{"compound": "Ba4SbAsO", "space_group": "I4mm", "system": "(110) surface", "method": "the study of adsorption in HSE06 (starting from r2SCAN+rVV10's structures)", "adsorption energy of CO by HSE06 [eV]": -1.03}
{"compound": "AlCdSbTe", "space_group": "Pmn2_1, No. 31", "system": "(010) slab", "method": "r2SCAN+rVV10", "semilocal ionisation energy [eV]": 4.97, "semilocal electron affinity [eV]": 3.22}
{"compound": "Rh3Ru2FeTi2B2", "space_group": "Pbam, No. 55", "system": "(310) slab", "method": "r2SCAN", "surface energy [J/m²]": 2.55}
{"compound": "Ga2MgAc", "space_group": "Pnma, No. 62", "method": "PBEsol", "shear modulus [GPa]": 37, "Young's modulus [GPa]": 93}
{"compound": "AgNa2P", "space_group": "P6_3/mmc, No. 194", "system": "(0001) slab", "method": "r2SCAN", "surface energy [J/m²]": 0.29}
{"compound": "Ti6PtBi", "space_group": "Pm-3", "method": "r2SCAN", "volume [Å³ per atom]": 17.1}
{"compound": "TlCaCl3", "space_group": "Cmcm", "method": "a hybrid's calculation of manganese's light (HSE06 ΔSCF on r2SCAN+U's structure, scaled to measurement)", "energy of Mn²⁺'s emission [eV]": 2.091}
{"compound": "Ba3GeO5", "space_group": "I4/mcm, No. 140", "method": "TASK", "theoretical excess of the least direct gap over the band gap in TASK [eV]": 0.00}
{"compound": "CsAsSe3", "space_group": "P2_1, No. 4", "method": "G0W0@r2SCAN (with r2SCAN's spin-orbit coupling added)", "theoretical least direct gap by G0W0 with spin-orbit coupling [eV]": 2.43, "theoretical excess of the least direct gap over the band gap by G0W0 with spin-orbit coupling [eV]": 0.01}
{"compound": "pseudowollastonite-type SrGeO3", "space_group": "C2/c, No. 15", "method": "r2SCAN0", "theoretical least direct gap [eV]": 6.54, "density [g/cm³]": 4.39, "energy above competing phases [meV/atom]": -36, "experiment": "SrGeO3 (cubic perovskite, Pm-3m): smallest direct gap 3.5 eV; SrGeO3 (triclinic, P-1): density 4.47 g/cm³ (direct density measurement)"}
{"compound": "Y4Se7", "space_group": "P-4b2, No. 117", "method": "optB86b-vdW", "energy of formation [eV per atom]": -1.80}
{"compound": "Rb2PdSe2", "space_group": "Immm", "method": "r2SCAN", "volume [Å³ per atom]": 29.6}